Calculated properties

Within PET-OMat-S (machine-learned potential), Fe5Ni3 (space group C2) (under uniaxial strain of -3% in the [010] direction) is found to have a volume of 11.3 Å³ per atom.

Within DFT (r2SCAN), Pb3HfNb2O9 (space group Cmmm) (ε_biax = -2.4% in the (001) plane) is found to have a lattice constant a of 5.648 Å, a lattice constant b of 16.85 Å, a lattice constant c of 4.144 Å, a density of 9.518 g/cm³, a mean distance to the nearest neighbour of 2.161 Å and a shortest distance from Hf to its first shell of neighbours of 2.019 Å.

Within hybrid DFT (HSE06), FeSi-type RuSi (space group P213) (remark: doubtful: the step to a band edge, which was taken from another method's bands, may not hold here) is found to have a calculated band gap of 0.65 eV. Experimentally, it has a band gap of 0.31 eV (activated resistivity).

ordered W0.5Mo0.5Se2 (space group P-3m1) was studied in PBE+D3(BJ), where its calculated smallest direct gap equals 1.305 eV. In experiments on W0.5Mo0.5Se2 (alloy, P63/mmc), the smallest direct gap is 1.56 eV (optical absorption at room temperature).

Ga2Al2PAs3 (space group Cm) (+2% uniaxial strain along [100], other dimensions held) was studied in GFN1-xTB (tight binding), where its energy relative to the unstrained cell equals 3.161 meV/atom and its uniaxial stress, positive in tension equals 2.182 GPa.

rock-salt indium monoantimonide (ε_biax = +1.5% in the (001) plane) was studied in DFT-PBEsol, where its volume equals 28.1 Å³ per atom. As measured, unstrained InSb (F-43m) has a volume of 33.98 Å³/atom (diffraction).

CuBiSeCl2 (space group Cmcm) was studied in rev-vdW-DF2, where its electron effective mass equals 0.36 electron masses.

K2SnTe3 (space group Cmce) (ε_biax = -2.25% in the (010) plane) was studied in DFT-PBE, where its calculated band gap equals 0.98 eV.

WVS3Se (space group P3m1) was studied in PBE+D3(BJ), where its density equals 6.460 g/cm³, its mean distance to the nearest neighbour equals 2.406 Å, its lattice constant a equals 3.176 Å, its lattice constant c equals 24.13 Å and its mean distance from the V site to its 6 nearest neighbours equals 2.402 Å.

Within DFT-PBE, AgO (space group I41/a) (remark: doubtful: the gap is so narrow that the bands may be crossed or inverted) is found to have a calculated band gap of 0.14 eV. In the lab, AgO (P21/c) shows a band gap of 1.1 eV (upper end of a quoted experimental range).

GdPt3B (space group P6/mmm) was studied in PBE+U, where its largest spin moment on one atom equals 6.960 μB.

NiAs2V2O8 (space group P2_1/c) was studied in PBE+U, where its lattice constant a equals 6.131 Å, its lattice constant b equals 4.981 Å, its lattice constant c equals 10.85 Å and its β of the conventional cell equals 91.50 °.